Computed values

formula & symmetry & theory & remark & result & measured \\
\hline
Fe$_{4}$Pt$_{5}$Ag & P4/mmm, No. 123 & r2SCAN & metallic, and in good metals electrons carry most of the heat & bulk-to-shear modulus ratio 2.81; compressional wave velocity 4.44 km/s; transverse acoustic velocity 2.18 km/s; average speed of sound 2.45 km/s; Debye temperature T$_{D}$ 300 K; minimal lattice thermal conductivity (k$_{min}$) 0.83 W/m-K & - \\
YRu$_{4}$P$_{3}$ & P4/mmm, No. 123 & r2SCAN & - & optical dielectric constant (real part, 633 nm) 5.4; absorptive part ε$_{2}$ of the complex permittivity for 633 nm light 13 & - \\
CrV2O6 & P42/mnm & r²SCAN+U & - & total magnetic moment per atom 0.44 μB per atom & - \\
LaY$_{2}$Co$_{4}$Ga$_{2}$ & C2/m, No. 12 & r2SCAN & - & C$_{11}$ 116 GPa; C$_{12}$ 44.0 GPa; C$_{13}$ 65.2 GPa; C$_{22}$ 159 GPa; C$_{23}$ 77.3 GPa; C$_{33}$ 142 GPa & - \\
YAg$_{8}$ & I4/mmm, No. 139 & r2SCAN & - & unscreened Drude plasma frequency ħω_p 5.13 eV; lowest unscreened intraband plasma energy over electric-field directions 4.82 eV; lowest plasmon energy ħω_pl 8.81 eV; LSPR quality factor −ε′/ε″ (λ = 633 nm) 1.8; solar-weighted absorptance of an optically thick sample 24 %; visible light transmission (VLT) through a 10 nm film 45 % & - \\
La$_{3}$AlTiSe$_{7}$ & P6$_{3}$, No. 173 & r²SCAN+rVV10 & - & 4p-projected electron count per Se site in the occupied bands 4.6; band center ε_4p − E$_{VBM}$ of occupied Se states -3.41 eV & - \\
Cs$_{2}$LiAlCl$_{6}$ & P$\bar{3}$m1, No. 164 & r²SCAN+rVV10 & - & effective mass of electrons in the (001) plane 0.57 m0; electron mass parallel to the c-axis 1.1 m0 & - \\
Ni4CuAl5 & P4/mmm & r2SCAN & - & CIE L* 75; CIELAB a* -9; CIELAB b* -4; C* 10 & - \\
MnO$_{2}$ & R$\bar{3}$m, No. 166 & HSE06 & - & calculated min. direct gap 3.52 eV & MnO2 (P42/mnm): band gap = 0.26 eV (powder) \\
Sr3Ir2In3 & Cmcm & r2SCAN & - & D(E$_{F}$) 0.68 per eV per atom & - \\
CaYAgSe$_{2}$S & Cmcm, No. 63 & r2SCAN & - & calculated min. direct gap 2.12 eV & - \\
Fr2MgTe2 & Ibam & r²SCAN+rVV10 & - & energy spacing of the two uppermost valence bands 0.13 eV & - \\